RbNaPbO3 (C2/c)
functional: r2SCAN+rVV10
volume: 16.9 Å³ per atom

rhombohedral beryllium titanate (BeTiO<sub>3</sub>) (R3c)
functional: r2SCAN, for one domain at 0 K
size of the longitudinal piezoelectric coefficient d along c: 28.9 pC/N

triclinic K<sub>5</sub>BiMoO<sub>4</sub> (P-1)
functional: r2SCAN
density: 3.22 g/cm³
energy above competing phases: 13 meV/atom
cohesive energy: 3.76 eV/atom

tetragonal Au<sub>2</sub>Ga<sub>2</sub>Te (I4/mmm), wavelength: 633, thickness: 10
functional: PBEsol
least plasma energy over polarisations: 4.38 eV
ratio of the second-greatest to the greatest of the three principal plasma energies: 1
reflectance at 633 nm: 68 %
plasmonic quality −ε1/ε2 at 633 nm: 0.49
lightness L*: 86
redness a*: -1

cubic strontium dibromide (SrBr<sub>2</sub>) (Fm-3m), temperature: 300
functional: PET-OMAD, anharmonic (SCPH), static frequency at 300 K (on a structure that the potential relaxed and DFT didn't)
static frequency of the lowest optical mode at Γ at 300 K by SCPH in a learned potential: 94 cm⁻¹

Sr2CaH6 (P-3m1)
functional: r2SCAN+rVV10
density-of-states mass of the electrons: 1.23 mₑ
electron mass in the lightest direction: 0.52 mₑ
electron mass in the heaviest direction: 0.53 mₑ
electrons' distance to the next band at their edge: 1.81 eV
density-of-states mass of the holes: 0.35 mₑ
hole mass in the lightest direction: 0.36 mₑ

Y2Ge2Te (R-3m)
functional: r2SCAN+rVV10
calculated band gap: 0.00 eV

ZrAs2 (P4/nmm)
functional: r2SCAN with the coupling to phonons
Sommerfeld coefficient γ in r2SCAN: 3.31 mJ/(mol K²)

monoclinic InGaSe<sub>3</sub> (Cc)
functional: r2SCAN
electronic permittivity: 6.78
lowest optical vibration at Γ: 46 cm⁻¹
highest vibration at Γ, with the longitudinal shift: 294 cm⁻¹

rhombohedral Ba<sub>3</sub>Pd<sub>2</sub>Bi<sub>2</sub>S (R-3m)
functional: r2SCAN
formation energy: -1.23 eV per atom

monoclinic barium hexafluoroplumbate(IV) (BaPbF<sub>6</sub>) (C2/m)
functional: r2SCAN+rVV10
volume: 14.2 Å³ per atom
experiment: BaPbF6 (R-3m): volume 15.08 Å³/atom (diffraction)

tetragonal lithium thulium oxide (LiTmO<sub>2</sub>) (I4<sub>1</sub>/amd)
functional: r2SCAN
volume: 12.0 Å³ per atom